Calculated properties

C6H4Br2O2Se in #7, pressure: 0.5 GPa by HSE06+D3(BJ) → electron effective mass m* 1.10 m_e
Cs2AgBiBr6 in Fm-3m by r²SCAN+D3(BJ) → electron effective mass m* 0.29 m_e
BaMnWO6 in P312 by BEEF-vdW (remark: doubtful) → electron effective mass m* 2.82 m_e
wurtzite ZnTe in #186 by HSE06 → electron effective mass m* 0.12 m_e [lab value: ZnTe (F-43m): electron mass 0.13 m_e]